Within an optimally tuned hybrid with spin-orbit coupling, TlSe-type TlInS2 is found to have a calculated band gap E_g of 1.39 eV. Experiment gives TlInS2 (layered, C2/c) a band gap of 2.28 eV (fundamental absorption edge).

CuReO4 (space group I-4, #82) was studied in HSE06, where its calculated direct gap E_g^dir equals 2.76 eV.

Within r2SCAN+rVV10, Na3Mn3BiP2 (space group C2/m, #12) is found to have a maximum on-site magnetic moment of 3.89 μB, a J_s of 0.00 T and an energy change from FM to the most stable non-FM ordering of -454.9 meV per magnetic atom.

Within r2SCAN, LiAuAl2 (space group Fm-3m, #225) is found to have a mean atomic volume of 14.9 Å^3/atom.

Within r2SCAN, AgBe2(BO3)F2 (space group R32, #155) is found to have a mean atomic volume of 10.0 Å^3/atom.

Tm2Rh3Cu (space group R-3m) was studied in r2SCAN, where its mean atomic volume equals 16.7 Å^3/atom.

Within r2SCAN+rVV10, PtIBr (space group Cm, #8) is found to have a calculated band gap E_g of 0.62 eV.

Within HSEsol, TlInSe2 (space group I-4m2, #119) is found to have a total magnetic moment per atom of 0.00 μB per atom.

Within r2SCAN+rVV10, Ba3Sb2 (space group P-3m1) is found to have a density of 4.95 g/cm3, a signed distance to the hull of all other phases (positive above) of 23 meV per atom and a cohesive energy per atom of 3.73 eV atom⁻¹.

PrMg5Sb4 (space group P-3m1, #164) was studied in r2SCAN+rVV10, where its mean atomic volume equals 27.1 Å^3/atom.

BeMn3O4 (space group P-43m, #215) was studied in r2SCAN, where its maximum on-site magnetic moment equals 3.86 μB, its J_s equals 0.00 T and its energy change from FM to the most stable non-FM ordering equals -305 meV per magnetic atom.

Ni5SbO8 (space group Immm) was studied in r2SCAN+U, where its current spin polarization P (maximized over direction) equals 0.0 %, its maximal altermagnetic spin-splitting energy equals 0.00 eV, its average altermagnetic (AM) splitting of opposite-spin bands equals 0.000 eV and its E(lowest non-altermagnetic order) − E(lowest altermagnetic order) equals -2.0 meV per magnetic atom.